Simulation summary

[DD-r²SCANH with spin-orbit coupling] ZrS₃ (zirconium trisulfide) [P2₁/m, No. 11]: DD-r²SCANH Eg(min. direct) − Eg(fundamental) = 0.08 eV
[hybrid DFT (HSE06)] K2NaLuF6 [I4/m]: calculated direct band gap = 8.46 eV, ρ_calc = 3.93 g/cm³, decomposition energy (negative if stable) = 6 meV atom⁻¹
[DFT (r2SCAN)] Ba₂Y₅H₁₂ [I4/mmm, No. 139]: volume = 15.2 Å³ per atom
[DFT-PBE] AgAuF8 [C2/c]: formation enthalpy = -0.91 eV per atom
[DFT (r2SCAN)] Fe₃NiP₄ [Pmc2₁, No. 26]: formation enthalpy = -0.43 eV per atom
[r²SCAN+rVV10] LiNdSb₂ [P4/nmm, No. 129]: ρ_calc = 6.42 g/cm³, decomposition energy (negative if stable) = -26 meV atom⁻¹, density of states at the Fermi level = 0.20 per eV per atom
[rev-vdW-DF2] Li2ZrN2 [P-3m1]: volume = 10.1 Å³ per atom
[DFT (r2SCAN)] SrCo₂S₂ [I4/mmm, No. 139]: formation enthalpy = -0.92 eV per atom
[HSEsol] SrAg₂Br₄ [C2/m, No. 12]: calculated direct band gap = 3.61 eV, ρ_calc = 4.75 g/cm³, decomposition energy (negative if stable) = 30 meV atom⁻¹
[DFT-PBE] Cs₂CuF₄ [Cmce, No. 64]: ρ_calc = 4.55 g/cm³, decomposition energy (negative if stable) = -35 meV atom⁻¹, atomization energy per atom = 3.64 eV per atom
[hybrid DFT (HSE06)] Na₄BaO₃ [Imm2, No. 44]: calculated direct band gap = 3.27 eV, ρ_calc = 3.23 g/cm³, decomposition energy (negative if stable) = 76 meV atom⁻¹
[r²SCAN+U fit to orders] Rb2FeO3 [C2/c], transition: Néel: T_N^MF (total-energy mapping) = 252 K, Curie–Weiss temperature ΘCW from exchange parameters fitted to magnetic orderings = -247 K, magnon bandwidth from energy mapping = 33 meV, magnon speed from a fit to the energies of magnetic configurations = 13.3 km/s
[DFT (r2SCAN)] MnTaN2 [Cmcm]: maximum local moment m_max = 3.44 μ_B, saturation magnetisation μ_0M_s = 0.00 T, abs((N_↑ − N_↓)/(N_↑ + N_↓)) at EF = 0.0 %, energy gain of the FM state over the most stable alternative spin configuration = -47 meV per magnetic atom
[r²SCAN+U] LiMnVO4 [Cmcm]: maximum local moment m_max = 4.19 μ_B, saturation magnetisation μ_0M_s = 0.00 T, energy gain of the FM state over the most stable alternative spin configuration = -9.3 meV per magnetic atom
[r²SCAN+rVV10] NaMnAs [P4/nmm]: ρ_calc = 4.20 g/cm³, atomization energy per atom = 3.22 eV per atom [lab value: density 4.09 g/cm³ (Cu2Sb type, measured density)]
[r²SCAN+rVV10] BiSn₂Se₂I₃ [P3m1, No. 156]: calculated band gap = 0.97 eV
[r²SCAN+U] Sr₄MnO₅ [P-1, No. 2]: formation enthalpy = -2.76 eV per atom
[DFT (r2SCAN)] Rb₂CaMgI₆ [Fm-3m, No. 225]: electronic part of the relative permittivity at the r²SCAN level = 3.39
[DFT (r2SCAN)] HfO₂ (hafnium oxide) [Pca2₁, No. 29]: ρ_calc = 10.47 g/cm³, decomposition energy (negative if stable) = 20 meV atom⁻¹, atomization energy per atom = 7.80 eV per atom [lab value: HfO2 (monoclinic, P21/c): cohesive energy 7.81 eV per atom (atomization enthalpy at 298 K, thermochemical cycle); HfO2 (phase not stated): density 10.2 g/cm³]
[hybrid DFT (HSE06)] Be₄Si₂O₇Cl₂ [Cmc2₁, No. 36]: formation enthalpy = -2.63 eV per atom
[r²SCAN+rVV10] RaPtI6 [C2/c]: ρ_calc = 6.61 g/cm³, decomposition energy (negative if stable) = 2 meV atom⁻¹, atomization energy per atom = 2.94 eV per atom
[hybrid DFT (HSE06)] La₄N₂S₃ [Pnnm, No. 58]: calculated direct band gap = 2.47 eV
[r²SCAN+U] FeO (iron(II) oxide) [I4₁/acd, No. 142]: ρ_calc = 4.96 g/cm³, decomposition energy (negative if stable) = 63 meV atom⁻¹ [lab value: FeO (wüstite, rock-salt, Fm-3m): density 5.5 g/cm³]
[r²SCAN+U] CsFeVO₄ [C2, No. 5]: volume = 20.1 Å³ per atom
[DFT-PBE] wurtzite lanthanum nitride: volume = 22.1 Å³ per atom [lab value: LaN (Fm-3m): volume 18.30 Å³/atom (diffraction)]
[DFT (r2SCAN)] PbW₂O₇ [Fmm2, No. 42]: formation enthalpy = -2.04 eV per atom
[DFT-PBE] α-aluminum phosphate: ρ_calc = 2.45 g/cm³, decomposition energy (negative if stable) = 9 meV atom⁻¹, atomization energy per atom = 5.85 eV per atom [lab value: density 2.57 g/cm³ (printed as specific gravity)]
[DFT (r2SCAN)] TiGa3 [Pm-3m]: magnetic moment = 0.00 μB per atom
[DFT (r2SCAN)] Ac₃NS₃ [C2/m, No. 12]: formation enthalpy = -2.19 eV per atom
[DFT (r2SCAN)] AlSiCN [P3m1, No. 156]: ρ_calc = 3.24 g/cm³, decomposition energy (negative if stable) = 30 meV atom⁻¹, atomization energy per atom = 6.10 eV per atom
[DFT (r2SCAN)] SrLaAlO₄ (strontium lanthanum aluminate) [Cmcm, No. 63]: magnetic moment = 0.00 μB per atom
[DFT (r2SCAN)] PdReF₆ [R-3, No. 148]: formation enthalpy = -2.01 eV per atom